First-principles data

Calculations on Cd6S2SeTe3 in Cm (+1% biaxial strain in the (001) plane) with PET-MAD-S 1.6 (machine-learned potential) yield a volume per atom of 31 Å³/atom.
Calculations on PbTi2HfO6 in P4/mmm with PBEsol yield a formation enthalpy of -2.4 eV atom⁻¹.
With PBE+U, we obtain for Fe2VO5 in Cmcm a computed band gap on the k-point mesh, which may exceed the true gap (0 if below 0.1 eV) of 1.37 eV.
Calculations on FeCo2Ni in P4mm with WC (remark: doubtful: it includes the strain energy of another functional's geometry) yield a formation enthalpy of 0.0 eV atom⁻¹.
Calculations on ordered Rb0.5K0.5NbO3 in P4/mmm with SevenNet-l3i5 (machine-learned potential) yield a volume per atom of 14 Å³/atom.
With PBE, we obtain for orthorhombic gadolinium scandate (+3% biaxial strain in the (001) plane, other dimensions held) a total magnetic moment per atom of 1.4 Bohr magnetons per atom.
Calculations on Ruddlesden-Popper Sr2SnO4 in I4/mmm with PBEsol yield a min. optical phonon freq. at Γ (imag. as negative) of 81.20 cm-1, an average ε_∞ of 3.973, a n_∞ (orientational average) of 1.993 and an optical birefringence (extraordinary minus ordinary) of 0.024.
With r²SCAN, we obtain for ZnSnSb2 in I-42d (at 4 GPa) (remark: without LO-TO splitting) a maximum zone-center phonon frequency (no LO-TO splitting) of 226 cm-1.
With GFN1-xTB (tight binding), we obtain for ordered Si0.5Ge0.5 in P3m1 a min. optical phonon freq. at Γ (imag. as negative) of 47.70 cm-1.
Calculations on PbNi2O3 in Cmmm (at 6 GPa) with r²SCAN yield an electronic density of states near the Fermi level (within about 0.2 eV) of 0.402 states/eV per atom, a spin polarization ratio near the Fermi energy of -35.82 % and a highest spin moment of any atom of 0.558 Bohr magnetons.
Calculations on selenium in Pm-3m with r²SCAN yield an electronic density of states near the Fermi level (within about 0.2 eV) of 0.473 states/eV per atom and a mean Fermi velocity ⟨v_F⟩ of 16.41 10⁵ m/s.
With PBE, we obtain for ordered Hf0.75Zr0.25O2 in P1 (remark: without LO-TO splitting) a maximum zone-center phonon frequency (no LO-TO splitting) of 707 cm-1.
With LDA, we obtain for scandium aluminate in R3m (+2% uniaxial strain along [11-20]) (remark: doubtful) a CBM effective mass of 1.47 m_0.
With PBE, we obtain for a sheet of InGaSe2 (+1.5% biaxial strain in its plane) (remark: doubtful) an electron affinity χ of 4.7 eV.
With AM05, we obtain for Cu3Au-type TiPt3 (+2.4% biaxial strain in the (001) plane) a volume per atom of 15 Å³/atom. As measured, unstrained TiPt3 (Pm-3m) has a volume of 14.80 Å³/atom (diffraction).
Calculations on antifluorite potassium hexachlororhenate in Fm-3m with PBEsol (remark: not the ground state) yield a total magnetic moment per atom of 0.3 Bohr magnetons per atom.